Nb4MoCN4 (#156), neutral carbon vacancy, 40-atom cell / DFT-HSE06 / density of states within about 0.4 eV of the Fermi level: 0.174 states/eV per atom
SnGeTe3 (P-31m) / BEEF-vdW / volume: 34.2 Å³ per atom
MgCuSb (#186) / DFT-PBEsol / volume: 19.2 Å³ per atom [observed: MgCuSb (F-43m): volume 19.55 Å³/atom (diffraction)]
Zn25Fe2Se27 (#44), close pair / DFT-PBEsol / calculated gap between filled and empty levels: 0.000 eV
Fe3Co5Pd2 (#156) / DFT-PBEsol / density of states within about 0.4 eV of the Fermi level: 1.261 states/eV per atom / spin polarisation near the Fermi level: -44.70 % / largest spin moment on one atom: 2.665 μB
Mg4AsSe2I (#82) / DFT-PBEsol (remark: doubtful) / hole mass (harmonic mean over directions): 0.989 m_e
KVCl6 (110) surface (#216), 6.8 Å film / DFT (LDA) / calculated smallest direct gap: 0.843 eV
Nb3Ag (Fm-3m) / WC / volume: 17.4 Å³ per atom
Ca2Ag7AuP4 (#6) / DFT-PBEsol / formation energy: -0.33 eV per atom
Au2In2BiSb (#115) / DFT-r2SCAN / lattice constant a: 4.780 Å / lattice constant c: 6.770 Å
Mg2Pd5P2 (#123), substitutional lithium impurity at the palladium site (14-fold site), 1 in 20 / DFT-HSE06 / substitution energy: 0.49 eV
3C-SiC (F-43m), V substituting for Si, 12.5% V / DFT-HSE06 / calculated gap between filled and empty levels: 1.243 eV / net spin moment of the cell: 1 μB / largest spin moment on one atom: 0.992 μB
Cd3Zn2S3Te2 (Cm), (010) surface, 8.3 Å film / DFT-HSE06 / ionization potential: 6.23 eV
Cu3Sn (P63/mmc), Ir substituting for Cu, 1 in 18 / r²SCAN+SOC / density of states within about 0.4 eV of the Fermi level: 0.299 states/eV per atom
NbTi3O8 (#12) / r²SCAN+rVV10 (remark: doubtful: the average over energy may be far from the value at the Fermi level itself, and can even change the other way) / density of states within about 0.4 eV of the Fermi level: 0.483 states/eV per atom
Hg2Be3Se3Te2 (#8) / DFT-PBEsol / onset of strong absorption (10 per μm): 1.974 eV / reflectance at 589 nm: 34.99 % / refractive index at 589 nm: 3.768 / extinction coefficient at 589 nm: 0.671 / refractive index at 193 nm: 1.777 / extinction coefficient at 193 nm: 2.375
MoCuAl4 (#139), neutral molybdenum vacancy, 24-atom cell, from the pure elements / DFT-HSE06 (remark: doubtful: it includes the strain energy of another functional's geometry) / formation energy: 4.19 eV
MnNiZn6 (P4/mmm) / r²SCAN+rVV10 / density of states within about 0.4 eV of the Fermi level: 0.327 states/eV per atom / spin polarisation near the Fermi level: -8.02 % / largest spin moment on one atom: 3.607 μB
W2NiB2 (010) surface (#71), 6.8 Å film / MACE-MPA-0 (machine-learned potential) / surface energy: 3.43 J/m²
VCoAs (001) surface (#62), 3.4 Å film / DFT-r2SCAN (remark: doubtful: it includes the strain energy of another functional's geometry) / surface energy: 1.82 J/m²
ordered Sn2SbTe2.5Se1.5 (#1) / DFT-r2SCAN / density of states within about 0.4 eV of the Fermi level: 0.332 states/eV per atom / energy of mixing from Sn2SbSe4 and Sn2SbTe4 in the Fdd2 structure: 12.13 meV/atom
NaCrSe2 (11-20) surface (#160), 3.7 Å film / r²SCAN+rVV10 (remark: doubtful: it includes the strain energy of another functional's geometry) / surface energy: 0.65 J/m²
Mn3Fe4 (101) surface (#139), 8.2 Å film / r²SCAN+rVV10 (remark: doubtful: it includes the strain energy of another functional's geometry) / surface energy: 1.88 J/m²
GaBNP (#26), neutral phosphorus vacancy, 32-atom cell / DFT-HSE06 / calculated widest gap near the Fermi level: 1.267 eV / calculated gap between filled and empty levels: 0.000 eV